When rhombohedral Mg3ZnSn2O8 in R-3m, rhombohedral (+1.6% uniaxial strain along [0001]) is calculated with DFT-PBEsol, the computed min. direct gap is 1.206 eV.

We ran DFT-PBEsol on LaScAl2O6 in P4/mmm and found that its computed min. direct gap is 2.448 eV.

We ran RPBE on a sheet of Pt3SSe5 and found that its computed min. direct gap is 1.465 eV.

When rhombohedral YInOSe in R3m, rhombohedral is calculated with DFT-PBEsol, the computed min. direct gap is 1.959 eV.

When tetragonal CdSnO2 in P4mm, tetragonal is calculated with PBEsol0, the computed min. direct gap is 2.244 eV.

We ran DFT-PBEsol on tetragonal BaPbSn2O6 in P4/mmm, tetragonal (on the lattice of BaPbTi2O6) and found that its computed min. direct gap is 3.226 eV.

We ran vdW-DF-cx on tetragonal Pb2TiSnO6 in P4mm, tetragonal and found that its computed min. direct gap is 2.129 eV.

When tetragonal ordered CdSe0.2Te0.8 in I-4, tetragonal (+4.5% uniaxial strain along [110]) is calculated with HSE06@PBE, the computed min. direct gap is 1.287 eV. Experimentally, unstrained CdSe0.2Te0.8 (alloy, F-43m) has a band gap of 1.43 eV (photoluminescence).

We ran GW (G0W0 from PBE) on tetragonal YGaAl2N4 in P-42m, tetragonal and found that its computed min. direct gap is 3.714 eV.

When KSc2CuO4 in C2/m is calculated with HSE03, the computed min. direct gap is 4.076 eV.

When cubic Sr2SnTiO6 in Fm-3m, cubic (+2.4% uniaxial strain along [110]) is calculated with rSCAN, the computed min. direct gap is 3.435 eV.

When monoclinic KFeSe2 in C2/c, monoclinic (-0.75% biaxial strain in the (001) plane) is calculated with DFT-PBEsol, the computed min. direct gap is 0.477 eV.

We ran DFT-HSE06 on zinc-blende CdTe in F-43m and found that its computed min. direct gap is 1.350 eV. Experiment gives CdTe (F-43m) a band gap of 1.44 eV.

We ran DFT-HSE06 on Ba2GaVO6 in Pmm2 and found that its computed min. direct gap is 2.871 eV.

When hexagonal LiO in P63/mmc (-0.75% biaxial strain in the (0001) plane) is calculated with PBE0@PBE, the computed min. direct gap is 5.202 eV. As measured, unstrained LiO (P63/mmc) has an optical gap of 3.0 eV (powder, 295 K, UV/Vis diffuse reflectance).

When Tl2MgZnH6 in Fm-3m is calculated with HSE06@PBE, the computed min. direct gap is 1.772 eV.

We ran DFT-PBEsol on an isolated sheet of ordered In0.5Ga0.5Te and found that its computed min. direct gap is 1.311 eV.

When tetragonal iron trigallide in P42/mnm, tetragonal (+3% biaxial strain in the (001) plane, other dimensions held) is calculated with DFT-PBE, the computed min. direct gap is 0.695 eV.

We ran GW (G0W0 from PBE) on trigonal Li2InScO4 in P-3m1, trigonal and found that its computed min. direct gap is 3.870 eV.

We ran HSE06@PBE on monoclinic ordered Hf0.5Zr0.5Cl4 in P2, monoclinic and found that its computed min. direct gap is 5.233 eV.

When rhombohedral ordered Al0.5In1.5O3 in R-3, rhombohedral is calculated with DFT-r2SCAN, the computed min. direct gap is 2.371 eV.

We ran GW (G0W0 from PBEsol) on tetragonal ordered In0.5Al0.5P in P-4m2, tetragonal (-1% uniaxial strain along [001]) and found that its computed min. direct gap is 2.344 eV. Experiment gives In0.5Al0.5P (alloy, F-43m) a smallest direct gap of 2.61 eV (film, 6e+17 carriers per cm³, p-type cladding layer in laser structure, photoreflectance).

We ran DFT-PBEsol on orthorhombic LiBiSeTe in Pmn21, orthorhombic (+1% uniaxial strain along [001]) and found that its computed min. direct gap is 1.057 eV.

We ran GLLB-SC on Sn2S3Se in Imm2 and found that its computed min. direct gap is 1.610 eV.

When trigonal LiBSe2 in P3m1, trigonal (+3% biaxial strain in the (0001) plane) is calculated with r2SCAN0, the computed min. direct gap is 1.427 eV.

When LiAlO2 in P41212 (+0.5% biaxial strain in the (001) plane) is calculated with DFT-r2SCAN, the computed min. direct gap is 5.393 eV.

When AlGa2N3 in P3m1 is calculated with DFT-HSE06, the computed min. direct gap is 3.427 eV. In experiments on AlGa2N3 (alloy, P63mc), the band gap is 4.09 eV (film, photoluminescence peak).

We ran r2SCAN0 on orthorhombic AlBN2 in Amm2, orthorhombic (at 1 GPa) and found that its computed min. direct gap is 5.419 eV.

We ran DFT-PBEsol on rhombohedral LiBiO2 in R-3m, rhombohedral and found that its computed min. direct gap is 1.360 eV.

We ran DFT-PBE on rhombohedral KO3Br in R3m, rhombohedral (-2% biaxial strain in the (0001) plane) and found that its computed min. direct gap is 3.861 eV.

We ran DFT-PBEsol on tetragonal Fe2Si3 in P-4c2, tetragonal (+0.75% biaxial strain in the (001) plane) and found that its computed min. direct gap is 0.170 eV.

We ran r2SCAN+D3(BJ)-ATM on rhombohedral Cs4BiTaCl12 in R-3m, rhombohedral and found that its computed min. direct gap is 1.071 eV.